Computed values

C4 Ge1 Sn1 (P3m1, trigonal) by PET-MAD-S 1.6 (machine-learned potential) (remark: doubtful: the cell is unstable against strain in DFT) -> elastic modulus C<sub>44</sub> 94.96 GPa, Poisson's ratio (Voigt–Reuss–Hill average) 0.288, polycrystalline longitudinal elastic wave velocity v<sub>l</sub> 7.039 km s⁻¹, polycrystalline transverse sound velocity 3.844 km s⁻¹, Debye characteristic temperature from elastic data 566.8 K
Ge2 S1 Se1 (Pmn2<sub>1</sub>, orthorhombic), applied [100]–[001] shear of +1.2% by HSE06@PBE (remark: doubtful: the step to a band edge, which was taken from another method's bands, may not hold here) -> computed bandgap 1.56 eV [measured: unstrained Ge2 S1 Se1 (alloy, Pnma): band gap = 1.38 eV (polarised absorption and photoreflectance)]
Ga1 Se1, 2D slab by hybrid DFT (HSE06) -> electron affinity 3.30 eV
Ag5 Br1 Cl4 (C2/m, monoclinic), +1.5% biaxial strain parallel to (001) by GFN1-xTB (tight binding) -> computed bandgap 1.71 eV
C5 Pb1 Si4 (P3m1, trigonal) by GFN1-xTB (tight binding) (remark: without LO-TO splitting) -> top zone-centre optical mode 867 cm^-1
KNO<sub>3</sub> phase IV (Pnma, orthorhombic), +3% biaxial strain parallel to (001) by HSE06@PBE -> computed bandgap 5.06 eV
Hg1 Pb1 Se2 (P3m1, trigonal) by DFT-PBE -> formation energy from the elements -0.29 eV per atom
Cd2 Mg3 Se6 Zn1 (P1, triclinic), Cm chemical order, 40% hetero-pairs by SevenNet-0+D3(BJ) (machine-learned potential) -> volume 26.3 Å3/atom
BiTiO3 (R3m) by MACE-MPA-0 (machine-learned potential) -> elastic modulus C<sub>44</sub> 45.36 GPa, Poisson's ratio (Voigt–Reuss–Hill average) 0.308, polycrystalline longitudinal elastic wave velocity v<sub>l</sub> 4.700 km s⁻¹, polycrystalline transverse sound velocity 2.474 km s⁻¹, Debye characteristic temperature from elastic data 349.2 K
CdI2-type HfS<sub>2</sub>, -1.5% biaxial strain parallel to (0001) by GW (G0W0 from PBE) -> computed bandgap 1.68 eV [measured: unstrained HfS2 (P-3m1): band gap = 1.96 eV (indirect)]
Pt4 Sr1 Zr1 (F-43m, cubic), +1.5% biaxial strain parallel to (110) by DFT-PBEsol -> volume 18.4 Å3/atom
ZnCuO2 (P4/mmm), on the lattice of ZnCdO2 by DFT-PBEsol -> mean nearest-neighbour distance 2.256 Å, ⟨d⟩ from the Cu site to its 6 NNs 2.261 Å
Ge1 Pd4 Si1 (Pmmn, orthorhombic) by DFT-PBE -> formation energy from the elements -0.44 eV per atom
C1 Ge1 (P-6m2, hexagonal) by rev-vdW-DF2 -> formation energy from the elements 1.54 eV per atom
brookite TiO2 (Pbca), +2.4% biaxial strain in the (001) plane by GFN1-xTB (tight binding) -> strain energy E<sub>s</sub> 9.228 meV atom⁻¹, avg. in-plane stress (+ = tension) 6.229 GPa
Ca1 S4 Sc2 (Fd-3m, cubic) by DFT-PBE -> formation energy from the elements -1.92 eV per atom
Al1 As2 In1 (P-3m1, trigonal), under 3 GPa by rVV10 -> volume 24.7 Å3/atom
Ba1 O6 Sr1 Ti2 (Cm, monoclinic) by DFT-PBEsol -> m<sub>e</sub>* 0.75 m0
cubic SrHfO<sub>3</sub> by HSE06@PBE -> computed lowest direct bandgap 5.877 eV [measured: SrHfO3 (Pnma): band gap = 6.1 eV (film, spectroscopic ellipsometry)]
LiAg3O2 (Ibam), +1.5% biaxial strain in the (001) plane by PET-OMAD-S (machine-learned potential) -> volume 13.9 Å3/atom [measured: unstrained LiAg3O2 (Ibam): volume = 14.10 Å³/atom (diffraction)]
Co6 Fe5 Ti1 (P2/m, monoclinic) by DFT (LDA) -> minimum distance from Fe to its nearest neighbors 2.380 Å, longest Fe–neighbour distance in the first coordination sphere 2.848 Å
Sb2Sc2Se3Te3 (Pm) by PBE+D3(BJ) (remark: doubtful: the gap is so narrow that the bands may be inverted) -> direction-averaged hole mass m<sub>h</sub> (harmonic mean) 0.544 m0
HfZrN2 (P4mm) by DFT-PBEsol -> volume 11.6 Å3/atom
NiAuSn6Bi2 (C2) by DFT-PBEsol -> minimum distance from Ni to its nearest neighbors 2.666 Å, longest Ni–neighbour distance in the first coordination sphere 2.770 Å
cubic double perovskite Sr<sub>2</sub>AlSbO<sub>6</sub>, under 20 GPa by HSE06@PBE -> computed lowest direct bandgap 4.920 eV
lonsdaleite (C) by DFT-PBE -> direction-averaged hole mass m<sub>h</sub> (harmonic mean) 0.460 m0 [measured: C (diamond, Fd-3m): hole mass = 1.1 m_e (300 K)]
wurtzite CdS, (0001) plane strained biaxially by +1.5%, remaining dimensions unchanged by DFT-PBE (remark: doubtful) -> static dielectric constant 10.7 [measured: unstrained CdS (P63mc): static permittivity = 9.02 (300 K, for shear acoustic mode)]
α-quartz SiO<sub>2</sub> (P3<sub>2</sub>21, trigonal), uniaxial strain ∥ [0001]: +2.4%, transverse dimensions constant by SevenNet-0+D3(BJ) (machine-learned potential) -> strain energy E<sub>s</sub> 2.193 meV atom⁻¹, uniaxial stress (tension positive) 2.307 GPa
B4 N3 P1 (P-6m2, hexagonal) by GFN1-xTB (tight binding) (remark: doubtful: it relaxed to a cell whose proportions differ from the given one's by over 8%; without LO-TO splitting) -> top zone-centre optical mode 1801 cm^-1
Cu2Tl2SSe3 (C2) by DFT (LDA) -> crystal density 7.098 g/cm³, mean nearest-neighbour distance 2.368 Å, unit-cell edge length a 12.85 Å, lattice parameter b 5.725 Å, c-axis length 5.720 Å, ∠(a, c) of the conventional cell 116.4 deg
C40 CrSi<sub>2</sub>, uniaxial strain ∥ [0001]: +2.4%, transverse dimensions constant by GW (G0W0 from PBE) -> computed bandgap 0.54 eV [measured: unstrained CrSi2 (P6222): band gap = 0.3 eV (approximate)]
MgZn6O7 (Cm) by DFT-PBE -> minimum distance from O to its nearest neighbors 1.981 Å, longest O–neighbour distance in the first coordination sphere 2.009 Å